Simulation summary

Crystal & Symmetry & Case & expt. & Theory & Mean atomic volume [Å³/atom] \\
\hline
niobium nickel silicide Nb2Ni3Si4 & P-3m1 & - & - & DFT-r2SCAN & 14.3 \\
Pd7Pb & Fm-3m & at 6 GPa & - & r2SCAN+SOC & 15.3 \\
Ta-Nb-Ru-Co compound TaNbRu3Co3 & P-4m2 & - & - & DFT-r2SCAN & 13.2 \\
B20 PtAl & P213 & - & - & WC & 14.5 \\
Mg-Ni compound Mg2Ni & Fm-3m & - & Mg2Ni (P6222): volume = 17.25 Å³/atom (diffraction) & EAM (force field) & 22.2 \\
magnesium molybdenum telluride MgMo5Te8 & F-43m & - & - & AM05 & 26.0 \\
AlIn5As2P4 & P1 & biaxially strained by +0.5% in the (010) plane & - & DFT-PBEsol & 25.4 \\
Zr4HfAlN6 & C2/m & +0.5% biaxial strain in the (001) plane & - & DFT-r2SCAN & 12.9 \\
barium iridium aluminum oxide BaIrAlO6 & P-31c & - & - & DFT-r2SCAN & 14.2 \\
Ca2PbCl6 & P-31m & - & - & r2SCAN+D3(BJ) & 28.7 \\
Ag & Im-3m & uniaxial strain ε = +2.4% along [001] & unstrained Ag (Fm-3m): volume = 17.05 Å³/atom (293 K, diffraction) & EAM (force field) & 17.2 \\
B8 MgTe & - & uniaxial strain ε = -0.5% along [1-100] & unstrained MgTe (P63mc): volume = 32.42 Å³/atom (diffraction) & DFT (LDA) & 25.5 \\